DFT results

When hexagonal Co3Ge2La (P6/mmm) is calculated with DFT-r2SCAN, the volume is 15.2 Å³ per atom.

When Fe2Ga3S7 (P1) is calculated with r2SCAN+rVV10, the volume is 20.9 Å³ per atom.

We ran DFT-r2SCAN on LiZrIrPb (F-43m) and found that its volume is 17.5 Å³ per atom.

We ran r2SCAN+rVV10 on rhombohedral P2Pd3Sn2 (R-3m) and found that its volume is 18.2 Å³ per atom.

We ran DFT-r2SCAN on orthorhombic ClLuO (Pmmn) and found that its volume is 21.4 Å³ per atom.

We ran DFT-r2SCAN on Cr3MnB2 (Fdd2) and found that its volume is 9.3 Å³ per atom.

When orthorhombic Al3CaNiSi (Cmcm) is calculated with DFT-PBE, the volume is 17.2 Å³ per atom.

When tetragonal As2Np4Te (I-42d) is calculated with DFT-PBE, the volume is 24.8 Å³ per atom.

In experiments on BaCdO2 (Pnma), the volume is 16.86 Å³/atom (diffraction). When BaCdO2 (P4/mmm) is calculated with DFT-r2SCAN, the volume is 17.6 Å³ per atom.

When rhombohedral In3Li3Mn2O8 (R3m) is calculated with r2SCAN+U, the volume is 11.4 Å³ per atom.

We ran r2SCAN+rVV10 on triclinic Cl2PdTe (P-1) and found that its volume is 24.2 Å³ per atom.

When half-Heusler LiSbZn is calculated with DFT-PBE, the volume is 20.9 Å³ per atom.

We ran DFT-PBE on monoclinic HfNiO8Ta2 (Cm) and found that its volume is 13.8 Å³ per atom.

When monoclinic Mn3Se4Tl2 (C2/m) is calculated with DFT-r2SCAN, the volume is 26.2 Å³ per atom.

As measured, AlF6H8N2Na (Fm-3m) has a volume of 8.07 Å³/atom (295 K, diffraction). We ran DFT-r2SCAN on elpasolite-type AlF6H8N2Na and found that its volume is 8.1 Å³ per atom.

When trigonal Bi2Ra2Sr (P-3m1) is calculated with r2SCAN+rVV10, the volume is 47.0 Å³ per atom.